NiMoSb2 in #194; WC; computed band-gap energy 0.00 eV
ZrVS4 in #164; MS-B86bl; average DOS within approximately ±0.2 eV of the Fermi level 0.337 states/eV per atom; spin polarization ratio near the Fermi energy 91.34 %; maximum spin magnetic moment on a single atom 1.327 μ_B
TaTi3V6W2 in #166, R-3m order with 38% unlike pairs; r2SCAN meta-GGA; atomic volume 15.3 Å3/atom
C4H5N3O5 in P-1, -1.2% biaxial strain in the (001) plane; r²SCAN+D3(BJ) (remark: doubtful); electron effective mass m* 4.59 m_0
Co3Ni3Ge2Si2 in #8; DFT-LDA; average DOS within approximately ±0.2 eV of the Fermi level 0.765 states/eV per atom
ScSeCl in #59; optPBE-vdW; E_f -2.03 eV per atom
PbGa2Te4 in Cccm; AM05; atomic volume 32.1 Å3/atom
Y2Ni4AlSi3 in #115, -1.6% biaxial strain in the (001) plane; vdW-DF-C09 (remark: doubtful); average DOS within approximately ±0.2 eV of the Fermi level 0.554 states/eV per atom
Ta5Rh in #12; MACE-MPA-0 (machine-learned potential); atomic volume 17.5 Å3/atom
NaZr2Cl6 in #162; TASK; average DOS within approximately ±0.2 eV of the Fermi level 0.986 states/eV per atom
SrPd5Ge2 in #71, +3.6% biaxial strain in the (001) plane; TM; average DOS within approximately ±0.2 eV of the Fermi level 0.447 states/eV per atom
MnRe2O8 in P-3m1, +1.5% biaxial strain in the (0001) plane; DFT (PBEsol) (remark: not the ground state); magnetic moment 0.45 μ_B/atom
chalcopyrite MgGeP2; DFT (PBEsol); E_f -0.29 eV per atom
ordered PbSe0.75Te0.25 in #65; MACE-MPA-0 (machine-learned potential); atomic volume 31.6 Å3/atom
TaNb2MoS8 in #25, at 0.5 GPa; MS1; average DOS within approximately ±0.4 eV of the Fermi level 0.536 states/eV per atom
SrTiO3 in #87; DFT (PBEsol); E_f -3.07 eV per atom [experiment: SrTiO3 (Pm-3m): formation enthalpy = -398.9 kcal/mol]
Ta2Cr2AlC3 in P63/mmc, -1% biaxial strain in the (0001) plane; DFT (PBEsol); magnetic moment 0.13 μ_B/atom
Ga7P2As4Sb in #160, at 4 GPa; PET-OMat-S (machine-learned potential); atomic volume 22.4 Å3/atom
Xe in #194; HSE06+BSE; binding energy E_bind of the lowest momentum-direct exciton 1.553 eV; energy of the first bright exciton 5.830 eV; refractive index at 589 nm including excitonic effects 1.602 [experiment: Xe (solid, Fm-3m): exciton binding energy = 1 eV (Γ(3/2) exciton series, VUV absorption exciton series), refractive index = 1.485 (at 589 nm, 80 K)]
NaBaCoH6 in #216; rSCAN; computed band-gap energy 2.45 eV
ScCu in #221, on the lattice of ScAg; DFT-LDA; average DOS within approximately ±0.2 eV of the Fermi level 0.815 states/eV per atom; ⟨v_F⟩ 4.250 10⁵ m/s
Pb5SnZnTe7 in R3m; MACE-MPA-0 (machine-learned potential); atomic volume 33.7 Å3/atom
HgSiSe in #156, at 1 GPa; WC; average DOS within approximately ±0.2 eV of the Fermi level 0.303 states/eV per atom; ⟨v_F⟩ 8.247 10⁵ m/s
Mg3RuPd2Si3 in #189; HSE12s; computed band-gap energy 0.00 eV
TaSi7C8 in #156; HSE06 hybrid DFT (remark: doubtful: it includes the strain energy of another functional's geometry); E_f -0.20 eV per atom
In2Ga3P5 in Cm; vdW-DF2 (remark: doubtful: the gap is so narrow that the bands may be inverted); m_h* (harmonic average over directions) 0.056 m_0
Zr5Mn4Ru in #123; SevenNet-0 (machine-learned potential); G_Hill 17.15 GPa; isotropic Young's modulus in the Voigt–Reuss–Hill (VRH) scheme 49.75 GPa; elastic modulus C11 219.2 GPa; elastic modulus C12 143.6 GPa; elastic modulus C13 142.7 GPa; elastic modulus C33 219.0 GPa
HfTiAsSb in P63mc; DFT (PBEsol) (remark: without LO-TO splitting); highest Γ-point phonon frequency 264 cm⁻¹
Cs2PuO2Cl4 in #12; DFT (PBEsol); atomic volume 28.3 Å3/atom [experiment: volume = 29.50 Å³/atom (141 K, diffraction)]
Hg3HfSe2Br6 in #14, +3.38% shear strain between [100] and [010]; DFT (PBEsol) (remark: doubtful); electron effective mass m* 0.40 m_0
Cs4KCuO2S in #123; DFT (PBEsol); G_Hill 8.17 GPa; isotropic Young's modulus in the Voigt–Reuss–Hill (VRH) scheme 21.93 GPa; elastic modulus C11 40.18 GPa; elastic modulus C12 10.57 GPa; elastic modulus C13 13.73 GPa
tetragonal Zn3P2, at 5 GPa; r2SCAN meta-GGA; volume strain ε_V -5.675 %